Calculated properties

- L10 MnPd (space group P4/mmm, no. 123): PBEsol (remark: not the ground state) mean atomic volume 14.4 Å3/atom; vs experiment: volume 14.84 Å³/atom (diffraction)
- Rb2KTcO4 (space group I-4, no. 82): revPBE0 mean atomic volume 21.6 Å3/atom